compound, space group, case, method, result, lab value
"Te in 2 µm of silicon, doped to 8e15 cm⁻³", -, -, drift-diffusion with capture rates from HSE06-corrected PBE levels and PBE couplings, log10 of the dark current -19.2 A/cm², -
La2KPTe2, "P-3m1, No. 164", -, HSE06, calculated band gap 1.14 eV, -
Co2HfGa, Fm-3m, -, r2SCAN, net moment 0.00 μB/atom, saturation moment per atom 0.15 μB
BiCsO2, "C2/c, No. 15", -, r2SCAN, hole self-trapping energy 0.33 eV; depth of the self-trapped hole's level 0.86 eV, -
Cu5TlSe3, "P2_1/m, No. 11", -, PBEsol, volume 18.1 Å³/atom, -
GaCuSr4Si2, "Amm2, No. 38", -, r2SCAN+rVV10, volume 28.7 Å³/atom, -
beta-zirconium nitride bromide, -, -, r2SCAN+rVV10, energy of formation -1.94 eV/atom, -
gamma-Ni31Si12, -, -, r2SCAN, volume 10.7 Å³/atom, volume 11.01 Å³/atom (diffraction)
Os3IrB4, Pmm2, -, r2SCAN, volume 10.4 Å³/atom, -
Sr2PbHf2O7, I4/mmm, -, r2SCAN, calculated band gap 3.78 eV, -
Ba2As, "I4/mmm, No. 139", (110) surface, r2SCAN+rVV10, surface energy 0.36 J/m2, -
Nb6Mo3O38Se6, "C2, No. 5", -, HSE06+D3, energy of formation -1.67 eV/atom, -